DFT results

compound & symmetry & case & functional & volume per atom [Å^3/atom] & experiment \\
\hline
NaLaZr2O6 & P4/mmm & - & PBEsol & 14 & - \\
Ga2InN3 & Imm2 & - & r2SCAN & 13 & - \\
CrF7KRb2 & P4/mbm & - & PBE+U & 18 & - \\
CoF4Zn & Cmmm & - & PBEsol & 12 & - \\
FOTi & R-3m & - & PBEsol & 10 & - \\
CuRh2Se4 & Fd-3m & +0.8% biaxial strain in the (001) plane & MACE-MPA-0 (machine-learned potential) & 20 & - \\
H2NbSc & Pmmm & uniaxially strained by +2.4% along [100] & PBEsol & 11 & - \\
BiGa2InO6 & R3 & - & PBE+D3 & 12 & - \\
Cd2S3Zn & I-4m2 & uniaxially strained by +2% along [100] & LDA & 22 & - \\
Ge3N8Si2Sn & Pm & uniaxially strained by -1% along [100] & PBEsol & 12 & - \\
AlC4Ta3 & Cmmm & - & MACE-MPA-0 (machine-learned potential) & 11 & - \\
CdLi & Pm-3m & - & PBE & 19 & - \\
B3GaSb4 & Amm2 & - & rev-vdW-DF2 & 21 & - \\
Si5Sn3 & Cm & uniaxially strained by -2.4% along [100] & LDA & 24 & - \\
AuKS & Cmcm & uniaxially strained by -1.6% along [001] & AM05 & 28 & unstrained AuKS (Cmcm): volume 26.89 Å³/atom (diffraction) \\
GeMoSi & Pnma & under biaxial strain of +1.2% in the (001) plane & PBEsol & 15 & - \\